DFT results

compound, space group, case, method, remark, calculated band gap [eV], lab value
HgPbO3, R32, -2% biaxial strain in the (0001) plane, GGA-PBE, -, 0.00, -
HfSi7C8, P3m1, -, HSE06@PBE, -, 1.92, -
GeHf2O6, C222, -, HSEsol, -, 5.86, -
In2TeSe, P-6m2, +4.5% biaxial strain in the (0001) plane, r²SCAN, -, 0.00, -
Ni2InSb, P21, pressure: 6 GPa, GGA-PBEsol, -, 0.00, -
GaSc3N4, Imma, -, GGA-PBEsol, -, 0.31, -
Ti2W5, Fmmm, "ε_[100] = +2%, uniaxial", LAK, -, 0.00, -
cubic SrMoO3, -, -, HSEsol, -, 0.00, -
SrH4As2O8, P-1, -, GGA-PBEsol, -, 3.78, -
SrMg2Bi2, P-3m1, +2.4% uniaxial strain along [11-20], PBE0@PBE, -, 1.60, -
AuCuSn2, P-3m1, -3% uniaxial strain along [1-100], GGA-PBEsol, -, 0.00, -
rock salt RbCl, Fm-3m, -, GW (G₀W₀@PBE), -, 7.78, band gap = 8.29 eV
GeO2, P6422, fixed TiO2 cell, r2SCANh, -, 2.98, "unstrained GeO2 (rutile, P42/mnm): band gap = 4.68 eV (10 K, optical absorption)"
GeSiC2, P-6m2, pressure: 2 GPa, optB88-vdW, -, 1.23, -
NbTe4, P4/mcc, -, PW91, -, 0.00, "band gap = 0 eV (metallic, no gap)"
WMoGeSi3, P4mm, -, PBE+SOC, -, 0.00, -
wurtzite MgO, -, "+1.6% [11-20] uniaxial strain, lateral dimensions fixed", LDA, -, 3.11, unstrained MgO (Fm-3m): band gap = 7.7 eV (approximate)
Ga2SeS, -, sheet, PBE+D4, -, 2.26, -
Ta2WMoS8, Cm, -, optB88-vdW, -, 0.00, -
HfSiN2O, Cm, on the lattice of GeSiN2O, HSE06, -, 4.53, -
rhombohedral BaTiO3, R3m, pressure: 5 GPa, B3LYP, -, 4.06, BaTiO3 (P4mm): band gap = 3.3 eV (n-type)
RbLiS2, P3m1, -, r²SCAN, -, 1.75, -
GeSb2Te4, -, sheet, LDA, -, 0.27, -
TiO2, P3121, -, GFN1-xTB (tight binding), -, 3.13, TiO2 (phase not stated): band gap = 3.0 eV (bulk)
Zn4SSe3, P1, Cm atomic arrangement with 42% mixed pairs, MS2, -, 1.77, -
moissanite-6H (SiC), -, "initial symmetry P63mc, configuration 1", r²SCAN, -, 2.39, "band gap = 3.0 eV (6H, 298 K)"
Hf2TiSiO8, I-4m2, -, HSE06, -, 5.43, -
defect chalcopyrite CdGa2Se4, -, "(110) in-plane biaxial strain of +2%, no out-of-plane cell relaxation", HSE06@PBE, -, 2.11, "unstrained CdGa2Se4 (defect chalcopyrite, I-4): band gap = 2.43 eV (298 K)"
HfSn3O8, R-3m, -, HSE06, -, 2.53, -
cubic CaTiO3, -, pressure: 1.5 GPa, GW (G₀W₀@PBE), -, 3.41, "CaTiO3 (Pnma) at ambient pressure: band gap = 3.4 eV (ceramic, approximate)"
SiPbN2F2, Cmmm, pressure: 2.5 GPa, GGA-PBEsol, -, 0.00, -
Bi2RuFeO6, Pmm2, -, r²SCAN, doubtful, 0.00, -